Simulation summary

surface reaction IrCl(CO)₃* + H* ⟶ Ir(CO)₃* + HCl* on the Ir(111) slab | harmonic transition-state theory on RPBE//rev-vdW-DF2 | log₁₀(k1/s⁻¹), forward step, per site with θ = 1 for each adsorbed reactant, T = 200 °C: 3.9 | log₁₀(k1/s⁻¹), forward step, per site with θ = 1 for each adsorbed reactant, T = 300 °C: 5.6 | log₁₀(k1/s⁻¹), forward step, per site with θ = 1 for each adsorbed reactant, T = 400 °C: 6.8 | log10(k_rev/s⁻¹) at 300 °C, per site at unit coverages: 8.8
V-doped t-ZrO₂ (P42/nmc) with 12.5% of cation sites substituted and 3.12% of cation sites vacant for charge compensation, stress-free, one quasi-random Zr27V4O64 cell | DFT (PBEsol) (remark: the same calculation in r2SCAN+rVV10 missed its lab check; the tetragonal cell is distorted, and is tetragonal only on average) | relative energy (polar Pca2_1 phase = 0): -25.3 meV per formula unit
Al-terminated RuAl(100) surface with one Al atom at 5.8 Å depth replaced by Ge | rev-vdW-DF2 (remark: this method missed its lab check on pure metals) | formation energy of substitutional Ge on the Al site (referenced to the elemental solids): 0.51 eV
AsCuHfSi in No. 129, r2SCAN structure | DFT (PBEsol) | ρ₀λ product along a (constant mean free path approximation): 22.4 ×10⁻¹⁶ Ω m² | c-axis ρ₀λ figure of merit in the constant-mean-free-path approximation: 64.3 ×10⁻¹⁶ Ω m² | ρλ product (constant mean free path, from the direction-averaged conductivity): 28.6 ×10⁻¹⁶ Ω m²
wurtzite AlN with 8.33% Be and 8.33% Zr on the cation sublattice, stress-free, one quasi-random Al40Be4Zr4N48 cell, single domain | HSE06 hybrid DFT (remark: not checked against measurements) | elastic tensor component C11: 364 GPa | elastic tensor component C12: 141 GPa | elastic tensor component C13: 121 GPa | elastic tensor component C33: 305 GPa | elastic tensor component C44: 111 GPa
the reaction MoOI3* → MoI3* + O* on Mo(110) | rev-vdW-DF2 (remark: further bonds break past the saddle) | breaking Mo-O bond distance at the TS: 2.69 Å | magnitude of the TS imaginary frequency with the slab atoms held fixed: 20 1/cm | transition-state net Bader charge of the adsorbate: -1.97 e | zero-point vibrational energy correction to the forward reaction barrier: -0.01 eV
rocksalt NZr, diffusion of the O_N-V_N complex, path: the lowest for long-range travel | RPBE (remark: not checked against measurements) | barrier height for migration: 3.27 eV
SrZn5 in Pnma, axes b < c < a | r2SCAN meta-GGA | a-axis lattice constant: 12.969 Å | cell length b: 5.215 Å | c: 6.640 Å; vs measured: a = 13.15, b = 5.32, c = 6.72 Å (diffraction, on the paper's own axes)